First-principles data

1. InGaTe₂ (#166), (11-20) surface plane, 8.4 Å film: PBE electronic DOS in a window of about ±0.2 eV centered on the Fermi energy 0.383 states/eV per atom
2. hcp Ag (#194), (0001) surface plane, 7.2 Å film: PBE (remark: doubtful) electronic DOS in a window of about ±0.2 eV centered on the Fermi energy 0.307 states/eV per atom
3. α-SnSe (#62), nanosheet, 3 layers: HSE06@PBE calculated band-gap energy 1.2 eV [measured: SnSe (alpha phase monolayer, staggered black-phosphorus type, Pnma): band gap = 2.12 eV (monolayer, film, 4.2 K, scanning tunneling spectroscopy)]
4. orthorhombic GeS (#62), nanosheet, 5 layers: PBE+rVV10L cleavage energy 0.5 J/m2
5. CdZnTe₂ (#156), neutral V_Te center (next to 1 Cd and 3 Zn), 36-atom cell: HSE06@PBE calculated max. energy gap near E_F 1.489 eV, calculated occupied-unoccupied gap 1.489 eV
6. Be₃CuO₄ (#38), N_O center (next to 4 Be), 1 in 16: PBEsol electronic DOS in a window of about ±0.4 eV centered on the Fermi energy 0.473 states/eV per atom, net magnetic moment of the simulation cell (spin only) 0.002 μ_B, largest single-site spin moment (m_max) 0.003 μ_B
7. KLiNb₂O₆ (#5): PBEsol largest normal-mode wavenumber at the simulation cell's Brillouin-zone center 755.9 cm-1
8. TiSiC₂ (#156), (11-20) surface plane, 4.9 Å film: PBE (remark: doubtful: it includes the strain energy of another functional's geometry) surface energy per unit area 2.0 J/m2
9. RuNi (P4/mmm), (110) surface, 16.5 Å film: PW91 (remark: doubtful: it includes the strain energy of another functional's geometry) surface energy per unit area 2.5 J/m2
10. GeSn₃Si₂N₈ (#6): LDA (remark: doubtful: it includes the strain energy of another functional's geometry) ΔH_mix relative to GeSi₅N₈ (Pm) and GeSn₅N₈ (Pm) 69.26 meV per atom
11. InGaAs₂ (#156), (11-20) surface plane, 6.2 Å film: BLYP (remark: doubtful: it includes the strain energy of another functional's geometry) surface energy per unit area 0.3 J/m2
12. Ge₂Si₃ (#12), (001) surface plane, 10.6 Å film, hydrogen-capped: PBE0@PBE calculated minimum direct band gap 2.442 eV
13. D03 Fe₃Al, neutral Al_Fe center (next to 4 Al and 4 Fe), 32-atom cell, Fe-rich: MACE-MPA-0 (machine-learned potential) defect formation enthalpy ΔH_f 0.8 eV
14. 4H-Ge, Al_Ge center (site 2 of 2), 1 in 32: MACE-MPA-0 (machine-learned potential) substitution energy 0.2 eV
15. MnP, (100)-oriented film, about 8 Å thick, with As for the outermost P: LDA work function 4.9 eV
16. RuNiGeSi (#4): PET-OMat-S (machine-learned potential) lowest zone-centre optic mode frequency (negative when imaginary) 110.1 cm-1
17. ZrTiO₄ (#13), (001) surface plane, 12.7 Å film: HSE06 calculated band-gap energy 3.8 eV [measured: bulk ZrTiO4 (alloy, Pbcn): band gap = 3.65 eV (diffuse reflectance at room temperature)]
18. eta2-AlCu, Si_Al center (next to 5 Al and 6 Cu), 1 in 15: PBE electronic DOS in a window of about ±0.4 eV centered on the Fermi energy 0.222 states/eV per atom
19. Cd2Zn3S4Te (R3m), (11-20) surface, 6.1 Å film: revPBE+D3 (remark: doubtful: it includes the strain energy of another functional's geometry) surface energy per unit area 0.5 J/m2
20. CdTe, (110) surface plane, 11.4 Å film: HSE06 electron affinity χ 3.5 eV [measured: CdTe (F-43m): electron affinity = 4.28 eV (p-type)]
21. In2PAs (P3m1), (11-20) surface, 8.4 Å film: HSE06@PBE calculated minimum direct band gap 1.894 eV
22. A15 Zr₃Sn, Ge_Sn center, 1 in 8: MACE-MPA-0 (machine-learned potential) substitution energy 0.0 eV
23. wurtzite GaP (P63mc), (10-10) surface, 13.4 Å film: PBE mean nearest-neighbor separation 2.349 angstrom, separation of the film's two opposite outermost atomic planes 11.64 angstrom, minimum atomic pair distance r_min 2.271 angstrom
24. CoNiAs₂ (#164), (11-20) surface plane, 3.6 Å film: optB86b-vdW electronic DOS in a window of about ±0.2 eV centered on the Fermi energy 0.490 states/eV per atom
25. wurtzite InP, (10-10) surface plane, 14.2 Å film: PBE ionization potential (IP) 5.0 eV [measured: InP (F-43m): ionisation energy = 5.7 eV (photoemission threshold)]
26. pyrite-type IrO₂, (110) surface plane, 8.6 Å film: LDA (remark: doubtful: it includes the strain energy of another functional's geometry) surface energy per unit area 2.6 J/m2
27. tetragonal CrB: MACE-MPA-0 (machine-learned potential) enthalpy of formation -0.5 eV per atom [measured: CrB (Cmcm): formation enthalpy = -75.3 kJ/mol, or -0.39 eV/atom (298.15 K)]
28. La4N3HF2 (Pm): PET-MAD-S 1.6 (machine-learned potential) cell volume per atom 17 Å3/atom
29. LiOsO3 (R-3c): PBEsol cell volume per atom 10 Å3/atom
30. fcc Ca (#225): PBE electronic DOS in a window of about ±0.4 eV centered on the Fermi energy 1.091 states/eV per atom, free-carrier plasma energy averaged over all directions 4.582 eV, orientation-averaged ρλ product 11.39 10⁻¹⁶ Ω m²
31. In4AlAsP3Sb (P1): PET-OMAD-S (machine-learned potential) enthalpy of formation -0.2 eV per atom
32. Ni3Sn (Pmmn), (100) surface, 6.3 Å film: r2SCAN work function 4.8 eV